evGW0@r2SCAN gives ordered Sn0.5Ge0.5O2 [I-4m2] a calculated bandgap energy of 3.94 eV.
B3LYP predicts that In5Ga3P4As4 [Cm] (+0.5% biaxial strain in the (010) plane) has a calculated bandgap energy of 1.21 eV.
hybrid DFT (HSE06) gives Al7NiRh2Ru4 [C2/m] (under an applied pressure of 3 GPa) a calculated bandgap energy of 0.00 eV.
hybrid DFT (HSE06) predicts that Nb2AlW12 [I4/m] (+3% shear strain between [110] and [001]) has a calculated bandgap energy of 0.00 eV.
revPBE0 predicts that TaGaO4 [P1] has a calculated bandgap energy of 5.29 eV. In experiments on TaGaO4 (P2/c), the band gap is 4.61 eV (powder, diffuse reflectance).
AM05 predicts that LaBiO3 [P-3m1] has a calculated bandgap energy of 2.41 eV.
DFT (r2SCAN) gives Sn2InAu8 [C2/m] (biaxially strained by -2.25% in the (001) plane) a calculated bandgap energy of 0.00 eV.
HSEsol predicts that Co2P [I4/mmm] has a calculated bandgap energy of 0.00 eV.
PBEsol+U gives CaPd3B [Pm-3m] a calculated bandgap energy of 0.00 eV.
hybrid DFT (HSE06) predicts that Na3TeF [Pm-3m] (biaxially strained by +1% in the (001) plane) has a calculated bandgap energy of 2.99 eV.
v2-sregTM gives Ga6Hf10N [P-31m] (+2.25% shear, axes [11-20] and [1-100]) a calculated bandgap energy of 0.00 eV.
r2SCAN0 predicts that Cu6V2S4TeSe3 [Cm] has a calculated bandgap energy of 2.44 eV.